Computed values

compound; symmetry; case; method; remark; calculated energy gap [eV]; lab value
cubic barium peroxide (BaO2); Fm-3m; -; DFT (PBEsol); -; 0.00; -
tetragonal ordered Sc0.8In0.2N; I4/mmm; (001) biaxial strain, ε = +0.75%; DFT (PBE); -; 0.25; -
monoclinic Zn8S2Se3Te3; Pm; under biaxial strain of -4.5% in the (001) plane, other dimensions fixed; DFT (PBEsol); -; 0.25; -
TaMoS4; -; sheet; DFT (PBE); -; 0.00; -
hexagonal ordered W0.5Mo0.5Se2; P-6m2; under biaxial strain of +3% in the (0001) plane, other dimensions fixed; DFT-LDA; -; 0.64; W0.5Mo0.5Se2 (monolayer, P63/mmc): optical gap 1.57 eV (monolayer, 300 K, photoluminescence)
rhombohedral PbHgSSe; R3m; at 3 GPa; HSE06@PBE; -; 0.90; -
trigonal Mn-Fe-Pt compound MnFe2Pt; P3m1; same cell size and shape as MnFe2Co; DFT (PBEsol); doubtful; 0.00; -
hexagonal cesium mercury bromide (CsHgBr3); P6_3/mmc; -; hybrid DFT (HSE06); -; 2.56; CsHgBr3 (trigonal noncentrosymmetric, P32): band gap 3.0 eV (powder, UV-vis diffuse reflectance)
orthorhombic KAlSTe; Pmm2; -; DFT (r2SCAN); -; 0.33; -
cubic manganese tantalum oxide (Mn2Ta2O7); Fd-3m; ferromagnetic (001) sheets with alternating magnetization; hybrid DFT (HSE06); -; 3.53; -
ferruccite (NaBF4); Cmcm; -; HSE06@PBE; -; 10.11; -
hexagonal zirconium iron telluride (Zr6FeTe2); P-62m; [0001]–[11-20] shear strain: +2.25%; DFT (r2SCAN); -; 0.00; -
δ3-molybdenum mononitride; -; +1% axial strain in the [0001] direction; DFT (PBE); -; 0.00; unstrained MoN (P63mc): band gap 0 eV (a metal, no gap)
trigonal Nb-Mo compound NbMo2; P-3m1; [1-100]–[0001] shear strain: +4.5%; r²SCAN+rVV10; -; 0.00; -
hexagonal HgGeN2; P-6m2; -; DFT-LDA; -; 0.00; -
indium(III) phosphide (InP); -; -; RPBE; -; 0.65; band gap 1.35 eV (300 K)